Simulation summary

Task: estimate the r2SCAN+D3(BJ) result for alpha-SeO₂ ((001) plane strained biaxially by -3%, remaining dimensions unchanged).
Answer: calculated E_gap 3.98 eV

Q: What does hybrid DFT (HSE06) give for hexagonal TaNb₂N₃ (#194)?
A: The calculated E_gap is 0.00 eV.

Task: estimate the LAK result for TaCuAl2 (P4/mmm).
Answer: calculated E_gap 0.00 eV

Q: What does hybrid DFT (HSE06) give for Zr5GeTa2C2 (I4/mmm)?
A: The calculated E_gap is 0.00 eV.

Q: What does DFT (PBEsol) give for CrReFeAl (Pmmm)?
A: The calculated E_gap is 0.00 eV.

Task: estimate the hybrid DFT (HSE06) result for tetragonal BaGa₄ (#139).
Answer: calculated E_gap 0.00 eV

Task: estimate the revTPSS result for RhPtSi (F-43m).
Answer: calculated E_gap 0.00 eV

In the lab, AlN (P63mc) shows a band gap of 6.2 eV (wurtzite, 298 K).
Task: estimate the TASK result for wurtzite AlN (P63mc).
Answer: calculated E_gap 5.87 eV

Task: estimate the evGW0@PBEsol result for rhombohedral Al₄TeSeS₂ (#160).
Answer: calculated E_gap 1.37 eV

In the lab, BaNi2P2 (I4/mmm) at ambient pressure shows a band gap of 0 eV (a metal, no gap).
Task: estimate the DFT (PBEsol) result for tetragonal BaNi₂P₂ (#139) (at a pressure of 4.5 GPa).
Answer: calculated E_gap 0.00 eV

Task: estimate the hybrid DFT (HSE06) result for RhPdAs (P4/nmm).
Answer: calculated E_gap 0.00 eV

Task: estimate the hybrid DFT (HSE06) result for ZnSc₂O₄ spinel.
Answer: calculated E_gap 4.86 eV